- Sn$_{2}$Sr (Pnma): HSE03 cell volume per atom 33.3 Å^3/atom
- CuPd$_{2}$V (I$\bar{4}$m2): MACE-MPA-0 (machine-learned potential) cell volume per atom 14.0 Å^3/atom
- Sn2Ge3Si3 (Cmm2): PET-MAD-S 1.6 (machine-learned potential) cell volume per atom 24.6 Å^3/atom
- Hg3Mg3Se5Te (P3m1): HSE06 cell volume per atom 29.0 Å^3/atom
- CuNb$_{3}$ (Cmmm): PET-OMAD-S (machine-learned potential) cell volume per atom 16.1 Å^3/atom
- Al$_{3}$PtTiW (Amm2), [010] axis strained uniaxially by -3%: r2SCAN cell volume per atom 14.9 Å^3/atom
- AlInO$_{8}$Os$_{2}$ (P$\bar{1}$): PBEsol cell volume per atom 10.7 Å^3/atom
- AsCsZn (P6$_{3}$/mmc): PBEsol cell volume per atom 29.7 Å^3/atom
- w-indium nitride: LDA cell volume per atom 15.1 Å^3/atom; vs experiment: volume = 15.39 Å³/atom (diffraction)
- orthorhombic CuO$_{2}$Sr: WC cell volume per atom 14.0 Å^3/atom
- GaGeIr (F$\bar{4}$3m): r2SCAN cell volume per atom 17.1 Å^3/atom
- PbO2 (C2/m): AM05 cell volume per atom 15.1 Å^3/atom; vs experiment: PbO2 (P42/mnm): volume = 13.88 Å³/atom (diffraction)
- AgNiY$_{2}$ (Amm2): HSE06 cell volume per atom 22.6 Å^3/atom
- AgTeTl (P$\bar{6}$m2): rSCAN cell volume per atom 30.9 Å^3/atom; vs experiment: AgTeTl (Pnma): volume = 27.63 Å³/atom (diffraction)
- Ag$_{4}$GaInZn$_{2}$ (Cmmm), [001] axis strained uniaxially by -0.75%: HSE06 cell volume per atom 17.4 Å^3/atom
- Ba$_{5}$Sb$_{4}$ (Cmce): PBEsol cell volume per atom 39.4 Å^3/atom
- AgCl$_{3}$Mg (P$\bar{3}$1m): PBEsol cell volume per atom 22.5 Å^3/atom
- wurtzite beryllium oxide (P6$_{3}$mc), (10$\bar{1}$0) biaxial strain, ε = -2%: Tersoff (force field) cell volume per atom 7.2 Å^3/atom; vs experiment: unstrained BeO (P63mc): volume = 6.90 Å³/atom (diffraction)
- Zr2VN3 (Amm2): PBEsol cell volume per atom 10.9 Å^3/atom
- N$_{4}$Nb$_{2}$TaZr (P3m1): r2SCAN cell volume per atom 10.9 Å^3/atom
- GeSi4 (I-4m2): SCAN cell volume per atom 20.5 Å^3/atom
- BeCdSi2As4 (I-4): PBEsol cell volume per atom 21.1 Å^3/atom
- CaFe$_{2}$Si$_{2}$ (I4/mmm), [100] axis strained uniaxially by -2%: SCAN+rVV10 cell volume per atom 15.2 Å^3/atom
- Ag$_{2}$GeHgSSe$_{3}$ (Cm), (001) biaxial strain, ε = -0.5%: PBEsol cell volume per atom 24.8 Å^3/atom